[DFT-PBE] rock-salt PbTe (Fm-3m), +1.2% uniaxial strain along [001] (remark: without LO-TO splitting): top zone-centre optical mode = 41 cm⁻¹; vs observed: unstrained PbTe (Fm-3m): highest zone-centre phonon 31.69 cm⁻¹ (300 K, zone-centre TO phonon)
[EAM (force field)] B2 MoTa, under biaxial strain of +0.5% in the (111) plane (remark: without LO-TO splitting): top zone-centre optical mode = 177 cm⁻¹
[PBE+D3(BJ)] cinnabar (mercury sulfide) (P3221), under biaxial strain of -3% in the (0001) plane (remark: without LO-TO splitting): top zone-centre optical mode = 317 cm⁻¹; vs observed: unstrained HgS (P3121): highest zone-centre phonon 342 cm⁻¹ (Raman and infrared spectroscopy)
[MACE-MPA-0 (machine-learned potential)] α-nickel(II) sulfide (P63/mmc), under biaxial strain of +3.6% in the (0001) plane (remark: without LO-TO splitting): top zone-centre optical mode = 253 cm⁻¹; vs observed: unstrained NiS (R3m): highest zone-centre phonon 370 cm⁻¹ (Raman)
[PBE+D3(BJ)] SrAl4 (I4/mmm) (remark: without LO-TO splitting): top zone-centre optical mode = 376 cm⁻¹
[PET-OMAD-S (machine-learned potential)] Sn3C6Si (R3m) (remark: without LO-TO splitting): top zone-centre optical mode = 1094 cm⁻¹
[MACE-MPA-0 (machine-learned potential)] titanium vanadium oxide TiVO4 (P-421m) (remark: without LO-TO splitting): top zone-centre optical mode = 717 cm⁻¹
[DFT-PBE] gallium nitride, same cell size and shape as AlN (remark: without LO-TO splitting): top zone-centre optical mode = 749 cm⁻¹; vs observed: unstrained GaN (P63mc): highest zone-centre phonon 692 cm⁻¹ (300 K, inelastic x-ray scattering)
[PET-OMat-S (machine-learned potential)] KGe2Br5 (I4/mcm) (remark: without LO-TO splitting): top zone-centre optical mode = 225 cm⁻¹
[DFT (LDA)] ScInO3 (R3c), -4.5% biaxial strain in the (0001) plane (remark: without LO-TO splitting): top zone-centre optical mode = 703 cm⁻¹
[DFT-r2SCAN] cadmium mercury telluride CdHg2Te3 (C2), under uniaxial strain of +3% in the [100] direction (remark: without LO-TO splitting): top zone-centre optical mode = 179 cm⁻¹
[MACE-MPA-0 (machine-learned potential)] FeLa2P2Se (P-6m2) (remark: without LO-TO splitting): top zone-centre optical mode = 471 cm⁻¹
[PET-OMAD-S+D3(BJ) (machine-learned potential)] 2H-tin disulfide, under biaxial strain of +3% in the (0001) plane (remark: without LO-TO splitting): top zone-centre optical mode = 312 cm⁻¹; vs observed: unstrained SnS2 (P-3m1): highest zone-centre phonon 339 cm⁻¹ (single crystal, room-temperature far-infrared reflectivity)
[CHGNet 0.3.0 (machine-learned potential)] hafnium vanadium oxide HfVO4 (P-4m2) (remark: without LO-TO splitting): top zone-centre optical mode = 637 cm⁻¹
[PET-OMAD-S+D3(BJ) (machine-learned potential)] Al4Se3S (P3m1), under biaxial strain of -0.5% in the (0001) plane (remark: without LO-TO splitting): top zone-centre optical mode = 474 cm⁻¹
[PET-OMAD-S (machine-learned potential)] In2PAs (P-4m2), under biaxial strain of +2% in the (110) plane (remark: without LO-TO splitting): top zone-centre optical mode = 289 cm⁻¹
[PET-MAD-S 1.6 (machine-learned potential)] potassium bromide, freestanding sheet (remark: without LO-TO splitting): top zone-centre optical mode = 130 cm⁻¹
[DFT-PBEsol] CuPt-ordered Ga2PAs (R3m) (remark: without LO-TO splitting): top zone-centre optical mode = 351 cm⁻¹
[DFT-PBEsol] tungsten trioxide (P4/nmm), +2.25% strain along [001], no Poisson relaxation (remark: without LO-TO splitting): top zone-centre optical mode = 1024 cm⁻¹
[RPBE] B1 rubidium fluoride (remark: without LO-TO splitting): top zone-centre optical mode = 107 cm⁻¹; vs observed: highest zone-centre phonon 156 cm⁻¹ (far-infrared reflection)
[PET-OMat-S (machine-learned potential)] magnesium cadmium telluride MgCdTe2 (P-4m2), -2.4% strain along [001], no Poisson relaxation (remark: without LO-TO splitting): top zone-centre optical mode = 251 cm⁻¹
[DFT-PBE] magnesium silicon nitride (R3m), under biaxial strain of +1.5% in the (0001) plane (remark: without LO-TO splitting): top zone-centre optical mode = 1015 cm⁻¹; vs observed: unstrained MgSiN2 (wurtzite-derived orthorhombic, Pna21): highest zone-centre phonon 1026 cm⁻¹ (powder, Raman)
[PET-OMat-S+D3(BJ) (machine-learned potential)] Na3HI2 (P4/mmm) (remark: without LO-TO splitting): top zone-centre optical mode = 895 cm⁻¹
[PET-OMat-S+D3(BJ) (machine-learned potential)] CdI2-type hafnium disulfide (remark: without LO-TO splitting): top zone-centre optical mode = 334 cm⁻¹; vs observed: highest zone-centre phonon 338 cm⁻¹ (Raman at room temperature)
[PET-MAD-S 1.6+D3(BJ) (machine-learned potential)] titanium tungsten oxide TiWO5 (I4mm) (remark: without LO-TO splitting): top zone-centre optical mode = 1031 cm⁻¹
[SevenNet-l3i5+D3(BJ) (machine-learned potential)] TiMg2GeO6 (R3) (remark: without LO-TO splitting): top zone-centre optical mode = 693 cm⁻¹
[PET-MAD-S 1.6 (machine-learned potential)] hafnium titanate (P21/c), under uniaxial strain of +2% in the [100] direction (remark: without LO-TO splitting): top zone-centre optical mode = 790 cm⁻¹
[SevenNet-l3i5 (machine-learned potential)] ZnGePSb (I212121) (remark: without LO-TO splitting): top zone-centre optical mode = 301 cm⁻¹
[PET-OMAD-S (machine-learned potential)] Cu2HgBr4 (I-42m) (remark: without LO-TO splitting): top zone-centre optical mode = 172 cm⁻¹
[DFT-PBEsol] GaInPSb (R3m), same cell size and shape as InGaAsSb (remark: without LO-TO splitting): top zone-centre optical mode = 309 cm⁻¹
[PET-MAD-S 1.6 (machine-learned potential)] CdHgZnS3 (P3m1), +2% biaxial strain in the (0001) plane, other dimensions held (remark: without LO-TO splitting): top zone-centre optical mode = 308 cm⁻¹
[r²SCAN+D3(BJ)] boron thiophosphate (I222), under biaxial strain of +2.4% in the (001) plane (remark: without LO-TO splitting): top zone-centre optical mode = 719 cm⁻¹